Q: What does GFN1-xTB (tight binding) give for ZrS [P4/nmm, #129]?
A: The V/N is 20.1 Å³/atom.
As measured, it has a volume of 19.88 Å³/atom (diffraction).

Q: What does PBE give for CoNiCu$_2$ [Pmm2, #25] (+2% [100] uniaxial strain) (remark: doubtful)?
A: The tension-positive uniaxial stress is 3.024 GPa.

Q: What does SevenNet-l3i5 (machine-learned potential) give for cubic SrHfO3 [Pm-3m]?
A: The V/N is 14.2 Å³/atom.

Task: estimate the r2SCAN result for Cd2Hg3ZnTe6 [P3m1] (P3m1 order with 10% unlike pairs).
Answer: ρ 6.685 g/cm³, average nearest-neighbor distance 2.797 Å, cell parameter a 4.594 Å and cell parameter along the c axis 45.05 Å

Q: What does revPBE give for zinc-blende CdO?
A: The V/N is 17.5 Å³/atom.
In experiments on CdO (Fm-3m), the volume is 12.94 Å³/atom (diffraction).

Task: estimate the LDA result for MgCdSnO$_3$ [P4mm, #99] (remark: doubtful: it includes the strain energy of another functional's geometry).
Answer: formation energy from the elements -1.45 eV per atom

Task: estimate the PBE+D4 result for Ga$_3$PNSb [Imm2, #44].
Answer: electronic DOS in a window of about ±0.2 eV centered on the Fermi energy 0.204 states/eV per atom

Task: estimate the SCAN result for LiZnP [F$\bar{4}$3m, #216] (+2.25% [110] uniaxial strain).
Answer: m$_h$* (harmonic average over directions) 0.244 mₑ, strain energy E$_s$ 3.187 meV atom⁻¹ and tension-positive uniaxial stress 2.924 GPa

Task: estimate the PET-MAD-S 1.6 (machine-learned potential) result for ScY$_6$Li [P$\bar{6}$m2, #187].
Answer: wavenumber of the lowest-lying optical phonon at the Brillouin zone centre (negative if imaginary) 16.00 cm-1

Q: What does PBEsol give for CaCu5-type LaNi5 [P6/mmm] (-1.5% biaxial strain in the (11-20) plane)?
A: The ε$_⊥$ (normal to the (11$\bar{2}$0) plane) is 1.536 %.

Q: What does LDA give for Li$_2$ZrN$_2$ [P$\bar{3}$m1, #164] (+3% [11$\bar{2}$0] uniaxial strain)?
A: The calculated band gap is 1.67 eV.

Q: What does PBEsol give for In$_2$GaN$_3$ [Imm2, #44] (remark: doubtful: the gap is so narrow that the bands may be crossed or inverted)?
A: The calculated band gap is 0.02 eV.